Calculated properties

At the r2SCAN level, ordered YMn₂Sn₁.₅Si₀.₅ (Amm2) (remark: not the ground state; doubtful: the cells may be in different spin or electronic states, so their differences needn't come from the stated change) shows a volume of 21.2 Å³/atom.
According to PBEsol, SnO2 (Pbca) has a volume of 12.7 Å³/atom. In experiments on SnO2 (P42/mnm), the volume is 11.92 Å³/atom (diffraction).
At the PBEsol level, Ta2NbRu6Pt3 (C2/m) (at 2 GPa) shows a volume of 14.4 Å³/atom.
According to MACE-MPA-0 (machine-learned potential), ordered ZnGa₀.₅Al₀.₅ (C2/m) (remark: doubtful: it relaxed to a cell whose proportions differ from the given one's by over 8%) has a volume of 16.5 Å³/atom.
At the HSE06+D3(BJ) level, NbGeSe (P4/nmm) (remark: doubtful: the cells may differ in a second way, such as a distortion that only some of them made, so their differences needn't come from the stated change) shows a volume of 16.7 Å³/atom.
According to PET-MAD-S 1.6 (machine-learned potential), PtAu (P4/nmm) has a volume of 16.5 Å³/atom.
According to r2SCAN, ordered In₀.₇₅Al₀.₂₅As (P3m1) (-0.75% biaxial strain in the (0001) plane) has a volume of 26.7 Å³/atom.
According to r2SCAN, ordered CdSe₀.₂Te₀.₈ (R3m) (-1% biaxial strain in the (0001) plane) has a volume of 33.5 Å³/atom.
According to HSE06, Zr5C2N3 (P-6m2) has a volume of 12.6 Å³/atom.
At the PET-MAD-S 1.6 (machine-learned potential) level, ordered Mg₀.₅Zn₀.₅S (P3m1) (+1% uniaxial strain along [1-100]) shows a volume of 21.2 Å³/atom.
According to HSE06, Al₄NiLaGe₂ (R-3m) (-1% biaxial strain in the (0001) plane) has a volume of 19.2 Å³/atom.
According to WC, AlGa₂Sb₃ (I-4m2) has a volume of 28.8 Å³/atom.